Within PBE+D3(BJ), Sb₂SSeTe (R3m, no. 160) is found to have a volume of 26.9 Å³ per atom. Within PET-OMAD-S+D3(BJ) (machine-learned potential), AlCl₃ (C2/m, no. 12) is found to have a volume of 21.1 Å³ per atom. Experiment gives AlCl3 (C2/m) a volume of 22.09 Å³/atom (diffraction). AuCsI₂Cl (I4/mmm, no. 139) was studied in PBE, where its volume equals 41.5 Å³ per atom. Within rigid-ion Morse (force field), α-quartz GeO2 (P3121) is found to have a volume of 16.6 Å³ per atom. In experiments on it, the volume is 13.54 Å³/atom (298 K, diffraction). Within PBEsol, NbB₂ (Cmmm, no. 65) is found to have a volume of 9.1 Å³ per atom. calcite-type SrCO3 (R-3c) was studied in LDA, where its volume equals 13.6 Å³ per atom. Experiment gives SrCO3 (Pnma) a volume of 12.84 Å³/atom (diffraction). Within PET-OMAD-S (machine-learned potential), NbTiN₂ (I4₁/amd, no. 141) is found to have a volume of 9.9 Å³ per atom. ordered Hg₀.₅Zn₀.₅Te (P3m1, no. 156) was studied in SevenNet-l3i5 (machine-learned potential), where its volume equals 33.2 Å³ per atom. Within PBEsol, Pd₂BaPSb (Cm, no. 8) is found to have a volume of 22.6 Å³ per atom. Within PBEsol, Cu3Au-type Ag₃Au is found to have a volume of 16.7 Å³ per atom. ordered Zn₀.₂₅Cd₀.₇₅Se₀.₅S₀.₅ (Pm, no. 6) was studied in PBEsol, where its volume equals 24.9 Å³ per atom. Ga₂PdLi (Fm3̄m, no. 225) was studied in MACE-MPA-0 (machine-learned potential), where its volume equals 14.8 Å³ per atom. In the lab, it shows a volume of 13.87 Å³/atom (diffraction).